DFT results

VSSe [P-6m2, #187] | PBE+D3(BJ) | theoretical density 5.066 g/cc | avg. NN distance r_NN 2.409 Å | lattice parameter a 3.210 Å | c-axis length 11.90 Å | V-site bond length averaged over the 6 nearest neighbours 2.409 Å
InGa₃Al₂N₆ [Cm, #8], under uniaxial strain of +1% in the [010] direction | MACE-MPA-0 (machine-learned potential) | V/N 12.0 Å³ per atom
rhombohedral potassium metaniobate [R3m, #160], under uniaxial strain of +1% in the [11-20] direction | GGA-PBE | calculated VBM–CBM gap 2.06 eV
HfZrGa [Ima2, #46] | LDA | enthalpy of formation -0.47 eV per atom
HfSi₂O₆ [C222, #21], [001]–[100] shear strain: +4.5% | PET-OMat-S (machine-learned potential) | strain energy per atom 1.534 meV per atom | shear stress component 0.918 GPa
Ta2W3 [Fmmm], -1% uniaxial strain along [100] | RPBE | electronic density of states near the Fermi level (within about 0.2 eV) 0.549 states/eV per atom
Pb₂SSe [Pmm2, #25] | PET-OMat-S (machine-learned potential) | enthalpy of formation -0.55 eV per atom
tetragonal lead(II) titanate, -3.6% (110) biaxial strain | GGA-PBE | lattice parameter a 3.803 Å | c-axis length 4.580 Å | theoretical density 7.609 g/cc | avg. NN distance r_NN 1.987 Å | minimum first-shell coordination distance d_min of Ti 1.757 Å | maximum first-shell Ti–neighbour separation r_max 1.757 Å; vs measured: unstrained PbTiO3 (P4mm): density 7.9 g/cm³ (single crystal); unstrained PbTiO3 (tetragonal, P4mm): a = 3.897, c = 4.144 Å
Ba2Mn2Sb2O [P63/mmc], -0.5% uniaxial strain along [0001] | GGA-PBE | lattice parameter a 4.748 Å | c-axis length 20.01 Å | theoretical density 5.476 g/cc | avg. NN distance r_NN 2.571 Å | minimum first-shell coordination distance d_min of O 2.009 Å | maximum first-shell O–neighbour separation r_max 2.009 Å; vs measured: unstrained Ba2Mn2Sb2O (P63/mmc): a = 4.71, c = 20.04 Å (diffraction)
Hg₂ZnTe₃ [P3m1, #156] | MACE-MPA-0 (machine-learned potential) | enthalpy of formation -0.27 eV per atom
ScZr₂C₃ [I4/mmm, #139], +4.5% (110) biaxial strain | CHGNet 0.3.0 (machine-learned potential) | V/N 13.8 Å³ per atom
BN (boron nitride) [P6₃/mmc, #194], +2% biaxial (0001) strain at constant perpendicular cell length | r²SCAN+rVV10 | strain energy per atom 23.84 meV per atom | average in-plane stress (σ_xx + σ_yy)/2 (tensile > 0) 20.47 GPa
PdIr₃Ge₄ [Pm, #6] | PET-OMat-S (machine-learned potential) | polycrystalline shear modulus in the Voigt-Reuss-Hill approximation 67.10 GPa | Hill-averaged Young's modulus 176.6 GPa | VRH Poisson's ratio 0.316 | v_L (polycrystal) 4.463 km/s | speed of sound (shear waves, polycrystal) 2.316 km/s | Debye temperature from elastic constants 305.3 K
AsSbSeTe₂ [R3m, #160] | PET-MAD-S 1.6+D3(BJ) (machine-learned potential) | elastic stiffness coefficient c44 16.36 GPa | VRH Poisson's ratio 0.265 | v_L (polycrystal) 2.938 km/s | speed of sound (shear waves, polycrystal) 1.660 km/s | Debye temperature from elastic constants 179.6 K
Sc₄AlBN₆ [P3m1, #156] | PET-MAD-S 1.6 (machine-learned potential) | enthalpy of formation -1.47 eV per atom
GaAl₃O₆ [Cm, #8], +1.5% (001) biaxial strain | GGA-PBEsol | maximum first-shell O–neighbour separation r_max 2.080 Å | strain perpendicular to the (001) plane -0.785 %
Cs₂SnGeBr₆ [P4/m, #83], +1.6% (100) biaxial strain | LDA (remark: doubtful: the gap is so narrow that the bands may be inverted) | harmonic average of the effective mass of holes over crystal directions 0.044 m_0
CaMnSi [P4/nmm, #129], under uniaxial strain of -0.75% in the [001] direction | MACE-MPA-0 (machine-learned potential) (remark: doubtful: it relaxed to a cell whose proportions differ from the given one's by over 8%) | V/N 20.7 Å³ per atom; vs measured: unstrained CaMnSi (P4/nmm): volume 20.81 Å³/atom (diffraction)
ZrO₂ (zirconium(IV) oxide) [Pca2₁, #29], at a pressure of 7.5 GPa | HSE06@PBE | calculated smallest valence-to-conduction band gap at the same k-point 6.055 eV; vs measured: ZrO2 (monoclinic, P21/c) at ambient pressure: smallest direct gap 5.3 eV (electron energy loss spectroscopy)
MgZr₂O₅ [Cmcm, #63], -0.75% (001) biaxial strain | HSE06@PBE | calculated VBM–CBM gap 6.47 eV
CdBe₄S₅ [R3m, #160] | PET-OMAD-S (machine-learned potential) | polycrystalline shear modulus in the Voigt-Reuss-Hill approximation 45.24 GPa | Hill-averaged Young's modulus 114.6 GPa | elastic stiffness coefficient c11 137.9 GPa | elastic stiffness coefficient c12 48.09 GPa | elastic stiffness coefficient c13 43.19 GPa | elastic stiffness coefficient c33 197.2 GPa
SnSi₂O₆ [C222, #21] | GGA-PBEsol | V/N 16.2 Å³ per atom
Pb₂TiTaO₆ [P4/mmm, #123] | MACE-MPA-0 (machine-learned potential) | V/N 13.3 Å³ per atom
CoAg₂Cu₅ [P3m1, #156], under uniaxial strain of -0.75% in the [1-100] direction | WC | V/N 12.8 Å³ per atom
ferroelectric LiTaO3 [R3c], +1.5% biaxial strain in the (0001) plane | GGA-PBEsol | strain perpendicular to the (0001) plane -0.896 %
IrPt [R-3m, #166], using the IrCo cell parameters | r²SCAN | electronic density of states near the Fermi level (within about 0.4 eV) 0.876 states/eV per atom
Ga₃N₂P [P3m1, #156], -3% (0001) biaxial strain | GGA-PBEsol | lattice parameter a 3.285 Å | c-axis length 17.15 Å | theoretical density 5.558 g/cc | avg. NN distance r_NN 2.022 Å | minimum first-shell coordination distance d_min of N 1.939 Å | maximum first-shell N–neighbour separation r_max 1.991 Å
ZrTe₂ (zirconium(IV) telluride) [P-3m1, #164], using the IrTe₂ cell parameters | PBE+D3(BJ) | product of resistivity and electron mean free path in the ab plane 21.07 10⁻¹⁶ Ω m² | ρλ along the c-axis 41.58 10⁻¹⁶ Ω m²
Pb₂WTeO₈ [I-4, #82] | SevenNet-0 (machine-learned potential) | lowest zone-center optical phonon frequency (negative if imaginary) 47.97 cm^-1
MnRu15Al4 [P4/mmm] | GGA-PBE | net magnetic moment μ 0.06 μB per atom
VRhCd₂ [Fm-3m, #225] | r²SCAN (remark: doubtful: it includes the strain energy of another functional's geometry) | enthalpy of formation 0.28 eV per atom
LaAgV₂O₆ [P4/mmm, #123], at a pressure of 4 GPa | GGA-PBE | lattice parameter a 3.819 Å | c-axis length 7.664 Å | theoretical density 6.606 g/cc | avg. NN distance r_NN 2.050 Å | minimum first-shell coordination distance d_min of V 1.828 Å | maximum first-shell V–neighbour separation r_max 2.004 Å